First-principles data

Crystal, Symmetry, Case, Functional, Remark, Result, experimental value
ScTiMn4 intermetallic, F-43m, "substitutional Zr on the Sc site, substituted fraction x = 1/4", r²SCAN, doubtful, lattice constant a 6.892 Å; mean distance from the doped site to its 16 nearest neighbours 2.901 Å; change in volume per atom 0.677 %, -
AlCu intermetallic, -, "(010)-oriented slab, roughly 8 angstroms thick, using the ordered phase's crystallographic axes", r²SCAN, -, theoretical band gap 0.00 eV, -
ordered SnS1.5Se0.5, P3m1, "substitutional Sb on the Sn site (next to 6 S), substituted fraction x = 1/8", r2SCAN+D3(BJ), -, substitution energy 1.18 eV, -
Ni3Ag3TeO8, C2/m, "neutral Ag vacancy (site 2 of 2), 30-atom cell, μ_i = μ_i(pure element)", r2SCAN+rVV10, doubtful: it includes the strain energy of another functional's geometry, formation energy 0.71 eV, -
FeAl intermetallic, Pm-3m, "substitutional Ir on the Fe site, substituted fraction x = 1/16", r²SCAN, doubtful, density of states within about 0.4 eV of the Fermi level 0.715 states/eV per atom; spin polarisation near the Fermi level -58.50 %; net spin moment of the cell 17.03 μB; largest spin moment on one atom 2.111 μB, -
strontium zinc arsenide (Sr2Zn2As3), C2/m, "substitutional Ga on the Zn site (site 1 of 2), substituted fraction x = 1/12", SG4, doubtful: it includes the strain energy of another functional's geometry, substitution energy 0.34 eV, -
calcium copper silicide (Ca3Cu4Si2), C2/m, "(010) surface, 8.0 Å thick film", SG4, doubtful: it includes the strain energy of another functional's geometry, surface energy 1.19 J/m2, -
ordered Mg0.25Cd0.5Zn0.25O, Cm, "neutral Cd vacancy (site 4 of 4), supercell of 32 atoms", PBEsol, -, theoretical widest gap near the Fermi level 0.555 eV; theoretical gap between filled and empty levels 0.000 eV, -
indium aluminum nitride (In2AlN3), P3m1, "neutral Al vacancy (site 1 of 2), 36-atom cell, μ_i = μ_i(pure element)", r²SCAN, -, formation energy 7.80 eV, -
gadolinium nickel arsenide (Gd2Ni12As7), P-6, "substitutional Ba on the Gd site (18-fold site), substituted fraction x = 1/4", r²SCAN, -, substitution energy 2.08 eV, -
Zr3CoAl3Sn2 intermetallic, P-62m, "(10-10) surface, 6.0 Å thick film", PBEsol, -, work function 3.69 eV, -
ordered Cd0.2Hg0.8Te, I-4, "substitutional As on the Te site (next to 4 Hg), substituted fraction x = 1/15", r2SCAN+rVV10, -, theoretical gap between filled and empty levels 0.000 eV, -
V3Se4, P63/m, "(0001) surface, 5.0 Å film", r²SCAN, -, mean distance to the nearest neighbour 2.410 Å; distance between the film's outermost nuclei 3.900 Å; shortest distance between two atoms 2.365 Å, -
gold cobalt fluoride (AuCoF6), -, nanosheet, HSE06, -, lattice constant a 4.837 Å; lattice constant b 5.527 Å; height between the outermost atoms 2.991 Å, -
RhSn4 intermetallic, Ccce, -, LDA, -, theoretical band gap 0.00 eV, -
calcium gold aluminum silicide (CaAu4Al8Si), P4mm, "substitutional Ag on the Au site (site 4 of 4), substituted fraction x = 1/8", r²SCAN, -, substitution energy 1.21 eV, -
Ag3Ga2AlSe6, I-4, -, HSE06, -, theoretical band gap 1.69 eV, -
ordered RuAl1.5Ga0.5, C2, -, optB88-vdW, doubtful: it includes the strain energy of another functional's geometry, formation energy -0.61 eV/atom, -
Sc8As3Se4, C2/m, "substitutional Sn on the As site (site 2 of 2), substituted fraction x = 1/6", HSE06, -, density of states within about 0.4 eV of the Fermi level 0.364 states/eV per atom, -
PrNi2In intermetallic, Pmma, -, MACE-MPA-0 (machine-learned potential), -, volume 19.1 Å³/atom, -
ZrClBr2, Cmcm, -, rev-vdW-DF2, -, volume 29.0 Å³/atom, -
iridium indium oxide (IrInO4), P2_1/c, "neutral Li interstitial defect, supercell of 24 atoms", r²SCAN, -, largest shift of a host atom 0.278 Å, -
Au2AgZn4 intermetallic, R-3m, "(10-11) surface, 11.1 Å thick film", HSE06, -, work function 3.98 eV, -
orthorhombic AgCNS, Pnnm, "Mo substituting for Ag, 1 in 8", HSE06, doubtful: the cell isn't fully relaxed, theoretical widest gap near the Fermi level 1.455 eV; theoretical gap between filled and empty levels 1.455 eV; net spin moment of the cell 3 μB; largest spin moment on one atom 1.698 μB, "AgCNS (C2/c): band gap = 3.4 eV (powder, nanostructure, diffuse reflectance)"
calcium scandium selenide (CaSc4Se5), C2/m, "substitutional Y on the Sc site (site 1 of 2), substituted fraction x = 1/12", r²SCAN, -, density of states within about 0.4 eV of the Fermi level 0.472 states/eV per atom, -
W2Hf2C3Si, P6_3/mmc, -, r²SCAN, -, formation energy -0.36 eV/atom, -
InS, R-3m, "sheet, 4 layers", HSE06+D3, -, theoretical band gap 1.95 eV, "bulk InS (β, orthorhombic, Pnnm): band gap = 2.07 eV (indirect)"
Zr2PdAu3 intermetallic, P4mm, "neutral B interstitial defect, supercell of 24 atoms", HSE06, -, density of states within about 0.4 eV of the Fermi level 0.296 states/eV per atom, -
Sc2CoAs, Amm2, "(110) surface, 7.8 Å film", r2SCAN+rVV10, doubtful: the gap is so narrow that the bands may be crossed or inverted, theoretical smallest direct gap 0.112 eV, -
strontium tin telluride (SrSn2Te3), C2/m, "(010) surface, 13.7 Å thick film", r2SCAN+SOC, -, theoretical band gap 0.26 eV, -
Sc10Bi5Sb3Te2, Amm2, -, r²SCAN, -, density of states within about 0.4 eV of the Fermi level 0.323 states/eV per atom; energy of mixing from Sc5Bi4Te and Sc5Sb4Te in the I4/mmm structure 1.415 meV/atom, -
Rh2PdZn3, P4/mmm, "(101) surface, 11.3 Å film", HSE06, -, density of states within about 0.2 eV of the Fermi level 0.283 states/eV per atom, -